DFT results

r2SCAN meta-GGA predicts that Mg<sub>6</sub>CdZnSe<sub>8</sub> [Cmmm] has a theoretical largest spacing between adjacent energy levels near the Fermi level of 0.802 eV and a theoretical gap between the highest occupied and lowest unoccupied levels of 0.802 eV.
GGA-PBE gives Ta substituting for W (Ta<sub>W</sub>) in tetragonal WO<sub>3</sub> [P4/nmm] (25% Ta doping) a theoretical largest spacing between adjacent energy levels near the Fermi level of 1.167 eV and a theoretical gap between the highest occupied and lowest unoccupied levels of 0.000 eV. As measured, undoped WO3 (phase not stated) has a band gap of 2.7 eV (indirect, approximate).
GGA-PBEsol gives PbCl<sub>2</sub> [Fm-3m] a theoretical largest spacing between adjacent energy levels near the Fermi level of 3.245 eV and a theoretical gap between the highest occupied and lowest unoccupied levels of 3.245 eV. In the lab, PbCl2 (orthorhombic, Pnma) shows a band gap of 4.88 eV (298 K).
HSE06 hybrid DFT gives a neutral Zr vacancy (V<sub>Zr</sub>) in ZrTiS<sub>4</sub> [P2<sub>1</sub>/m] (supercell size: 24 atoms) a theoretical largest spacing between adjacent energy levels near the Fermi level of 1.368 eV and a theoretical gap between the highest occupied and lowest unoccupied levels of 1.368 eV.
PBE+D3(BJ) predicts that ZnO [P42/mnm] (under +3% of biaxial strain in the (001) plane) has a theoretical largest spacing between adjacent energy levels near the Fermi level of 0.876 eV and a theoretical gap between the highest occupied and lowest unoccupied levels of 0.876 eV. Measurements on unstrained ZnO (phase not stated) find a band gap of 3.37 eV (intrinsic ZnO).
HSE06@PBE gives a neutral native Ba interstitial (Ba<sub>i</sub>) in BaHg<sub>2</sub>Si<sub>2</sub>Se<sub>7</sub> [Pc] (supercell size: 24 atoms) a theoretical largest spacing between adjacent energy levels near the Fermi level of 1.498 eV and a theoretical gap between the highest occupied and lowest unoccupied levels of 1.498 eV.
PBE0@PBE gives anti-CdCl2-type Cs<sub>2</sub>O [R-3m] a theoretical largest spacing between adjacent energy levels near the Fermi level of 3.009 eV and a theoretical gap between the highest occupied and lowest unoccupied levels of 3.009 eV. Measurements on it find a band gap of 2.0 eV (n-type).
GGA-PBE predicts that Na substituting for K (Na<sub>K</sub>) in α-KHF<sub>2</sub> [I4/mcm] (1 in every 8 substituted) has a theoretical largest spacing between adjacent energy levels near the Fermi level of 6.864 eV and a theoretical gap between the highest occupied and lowest unoccupied levels of 6.864 eV.
GFN1-xTB (tight binding) gives a sheet of WSe2 a theoretical largest spacing between adjacent energy levels near the Fermi level of 2.042 eV and a theoretical gap between the highest occupied and lowest unoccupied levels of 2.042 eV.
r2SCAN meta-GGA gives GaAlPSb [P3m1] a theoretical largest spacing between adjacent energy levels near the Fermi level of 0.565 eV and a theoretical gap between the highest occupied and lowest unoccupied levels of 0.565 eV.
HSE06 hybrid DFT gives a neutral Na vacancy (V<sub>Na</sub>) (site 1 of 3) in Na<sub>14</sub>Mn<sub>2</sub>O<sub>9</sub> [P-3] (supercell size: 25 atoms) (remark: doubtful) a theoretical largest spacing between adjacent energy levels near the Fermi level of 1.872 eV.
rev-vdW-DF2 gives a neutral Pb vacancy (V<sub>Pb</sub>) in PbBr<sub>2</sub> [P6<sub>3</sub>mc] (supercell size: 24 atoms) a theoretical largest spacing between adjacent energy levels near the Fermi level of 2.068 eV and a theoretical gap between the highest occupied and lowest unoccupied levels of 0.101 eV. When undoped PbBr2 (Pnma) is measured, the band gap is 4.1 eV (8 K, two-photon excitation spectroscopy).